{"formula": "NaLiCa2Lu2Si2O8F4", "sg": "I4_1/acd", "xc": "an estimate of Ce³⁺'s light (PBEsol ΔSCF and a learned potential's force constants)", "estimated Stokes shift of Ce³⁺ [eV]": 0.24, "estimated width of each of Ce³⁺'s two emission bands at 300 K [meV]": 201}
{"formula": "Pd2PtSi", "sg": "Pnma", "case": "slab: large", "xc": "DFT (r2SCAN)", "adsorption energy of H by r2SCAN [eV]": -0.49, "adsorption energy of S by r2SCAN [eV]": -0.92, "adsorption energy of H less that of S by r2SCAN [eV]": 0.43}
{"formula": "Ga2Ge2AsTe", "sg": "R-3m", "xc": "r²SCAN+rVV10", "bulk modulus [GPa]": 43}
{"formula": "Mg5Pd6Bi", "sg": "P4/mmm", "case": "(001) surface", "xc": "RPBE", "adsorption energy of H by RPBE [eV]": -0.03}
{"formula": "zinc diselenite (ZnSe2O5)", "sg": "Pbcn", "xc": "DFT (r2SCAN)", "calculated band gap [eV]": 3.51}
{"formula": "CsBiO3", "sg": "P6_3/mmc", "xc": "r²SCAN, with faces that a learned potential relaxed and DFT didn't", "formation energy of a 5 nm particle, from slabs that a learned potential relaxed and DFT didn't [eV per atom]": -1.075}
{"formula": "Li6MgTe4(201) surface", "sg": "P4_2/nmc", "case": "against: InP", "xc": "HSE06, as a correction to r²SCAN+rVV10", "ionisation energy by HSE06 [eV]": 5.12, "electron affinity by HSE06 [eV]": 1.78}
{"formula": "BaCaEr6Co14Si14", "sg": "Pmma", "xc": "DFT (r2SCAN)", "volume [Å³ per atom]": 15.6}